Benchmark for C28H26N4S4 (P-1)

Volume
- calculated, DFT (LDA): 9.286 Å³/atom
- calculated, r²SCAN+D3(BJ): 10.15 Å³/atom
- calculated, r²SCAN+rVV10: 10.02 Å³/atom
- measured: 10.55 Å³/atom (133 K, diffraction)